Calculated properties

- zirconium orthogermanate in I-4m2, no. 119, ε_biax = +4.5% in the (110) plane: DFT (LDA) wavenumber of the lowest-lying optical phonon at the Brillouin zone centre (negative if imaginary) 144.1 cm-1, relative permittivity εr (electronic contribution, averaged over directions) 4.516, long-wavelength refractive index n∞ averaged over polarisation directions 2.125
- ordered Sn0.2Si0.3Ge0.5 in I-4m2, no. 119, -0.8% uniaxial strain parallel to [110]: DFT-PBEsol average transverse strain 0.236 %
- S2Se5TeTi3W in P3m1, no. 156, [1-100]–[0001] shear strain: +3%: DFT (LDA) calculated band gap 0.00 eV
- Ag4In in P-6m2: SevenNet-l3i5 (machine-learned potential) formation energy 0.03 eV/atom
- Pd2GeSi in P21/m: MACE-MPA-0 (machine-learned potential) wavenumber of the lowest-lying optical phonon at the Brillouin zone centre (negative if imaginary) 81.33 cm-1
- GeSiO4 in P21, -1.2% biaxial strain in the (100) plane: DFT-PBE (remark: doubtful) avg. NN distance rNN 1.685 Å, shortest bond length from Ge to its first coordination sphere 1.768 Å, d_max from Ge to its first coordination shell 1.781 Å
- zinc(II) chloride in R-3m, no. 166: PBE+D3(BJ) electron effective mass 0.37 m_e
- cesium hexaiodostannate(IV) double perovskite: DFT-PBE mean atomic volume 48.6 Å³/atom [experiment: volume = 43.67 Å³/atom (293 K, diffraction)]